First-principles data

DFT-r2SCAN predicts that the (100) tetragonal ZrCoGe surface (space group P4/nmm) (7.6-Å-thick slab) has a work function of 3.89 eV. MACE-MPA-0 (machine-learned potential) predicts that trigonal Zr2Ni4GaSb (space group P-3m1) has a formation energy of -0.59 eV per atom. DFT-r2SCAN gives a (110) film of Co2AlSi (about 8 Å thick (on the ordered crystal's own axes), with In for the outermost Al) a magnetic moment of 0.28 μB per atom. DFT-PBEsol predicts that neutral F_{i} in tetragonal In2GaAl3Sb6 (space group P-4m2) (24-atom simulation cell, with respect to the elemental phases) has a formation energy of -2.85 eV. r2SCAN+D3(BJ) gives a two-dimensional crystal of monoclinic ScHfTe4 (space group P2/m) (2-layer) a cleavage energy of 0.43 J/m². DFT-PBEsol predicts that Mo_{Co} in cubic HfCo2 (space group Fd-3m) (1 of 16 replaced) has a substitution energy of 0.64 eV. PET-OMat-S (machine-learned potential) predicts that the (100) surface of La3FeC3 (space group Cmcm) (8.6 Å film) has a surface energy of 1.04 J/m². r2SCAN+rVV10 gives monoclinic PdNb2S2Se4 (space group C2/m) a density of states within about 0.4 eV of the Fermi level of 0.172 states/eV per atom. DFT-PBEsol predicts that the (001) tetragonal CoPd2 surface (space group I4/mmm) (5.5-Å-thick slab) has a work function of 4.89 eV. DFT (LDA) predicts that neutral V_{Ga} in tetragonal Ga2Al (space group P4/mmm) (54-atom simulation cell, Ga-rich chemical potentials) (remark: doubtful: it includes the strain energy of another functional's geometry) has a formation energy of 0.55 eV. DFT-r2SCAN gives neutral V_{W} in tetragonal tungstic oxide (space group P-42_1m) (32-atom simulation cell, W-rich chemical potentials) a formation energy of 13.84 eV. HISS predicts that the (100) tetragonal BeAg2SnS4 surface (space group I-4) (5.6-Å-thick slab) has an ionization energy of 6.45 eV. DFT-HSE06 gives the (100) surface of Rb4IrO4 (space group I4/m) (16.3 Å film) (remark: not the ground state) an electron affinity of 1.03 eV. DFT-r2SCAN gives the (100) tetragonal Ca3Ag2 surface (space group P4/mbm) (12.0-Å-thick slab) a surface energy of 0.69 J/m². DD-r2SCANH predicts that Se_{O} (site 2 of 5) in X1-lutetium orthosilicate (1 of 20 replaced) has a calculated widest gap near the Fermi level of 6.540 eV and a calculated gap between filled and empty levels of 6.540 eV. In the lab, undoped Lu2SiO5 (C2/c) shows an optical gap of 6.6 eV (8 K). rVV10 predicts that a neutral Ga vacancy (site 2 of 4) in In2Ga2SSe3 (space group P3m1) (48-atom cell) (remark: doubtful) has a net spin moment of the cell of 0.100 μB and a largest spin moment on one atom of 0.008 μB.